Simulation summary

compound & symmetry & method & result & expt. \\
\hline
AuLaSb$_2$ & P4/nmm & RPBE & isotropic modulus of rigidity 26.9 GPa; Young's modulus of a randomly oriented polycrystal 70.1 GPa; orientation-averaged Poisson's ratio 0.305; C$_{11}$ 102 GPa; C$_{12}$ 42.0 GPa; C$_{13}$ 45.7 GPa & - \\
potassium metal & Im$\bar{3}$m & rev-vdW-DF2 & isotropic modulus of rigidity 1.29 GPa & shear modulus = 1.3 GPa (bcc) \\
body-centered cubic lithium metal & - & vdW-DF2 & isotropic modulus of rigidity 4.31 GPa; Young's modulus of a randomly oriented polycrystal 11.8 GPa; orientation-averaged Poisson's ratio 0.366; C$_{11}$ 15.5 GPa; C$_{12}$ 14.2 GPa; C$_{13}$ 14.2 GPa & shear modulus = 4.3 GPa (bcc), Young's modulus = 10.7 GPa (298 K, Hill average of elastic constants measured by nanoindentation), Poisson's ratio = 0.359 (bcc), C11 = 13.42 GPa (bcc, single crystal, 298 K), C12 = 11.4 GPa (bcc, 298 K) \\
alpha-germanium monotelluride & - & DFT-PBE & isotropic modulus of rigidity 23.5 GPa; Young's modulus of a randomly oriented polycrystal 56.6 GPa; orientation-averaged Poisson's ratio 0.205; C$_{11}$ 86.7 GPa; C$_{12}$ 17.1 GPa; C$_{13}$ 17.7 GPa & shear modulus = 23.4 GPa (ultrasonic pulse-echo time of flight), Young's modulus = 58.5 GPa (rhombohedral, ceramic, 300 K, derived from ultrasonic sound velocities), Poisson's ratio = 0.27 (resonant ultrasound spectroscopy at room temperature) \\
MgCu2 & Fd-3m & revTPSS & isotropic modulus of rigidity 45.1 GPa; Young's modulus of a randomly oriented polycrystal 119 GPa; orientation-averaged Poisson's ratio 0.314; C$_{11}$ 153 GPa; C$_{12}$ 82.6 GPa; C$_{13}$ 82.6 GPa & shear modulus = 36 GPa (Voigt average from measured stiffnesses), C11 = 125 GPa, C12 = 71.7 GPa \\
antifluorite lithia & - & MS2 & isotropic modulus of rigidity 74.9 GPa; Young's modulus of a randomly oriented polycrystal 175 GPa; orientation-averaged Poisson's ratio 0.170; C$_{11}$ 220 GPa; C$_{12}$ 22.9 GPa; C$_{13}$ 22.9 GPa & Young's modulus = 140 GPa (ceramic), C11 = 202 GPa (300 K, inelastic neutron scattering), C12 = 21.5 GPa (300 K, inelastic neutron scattering) \\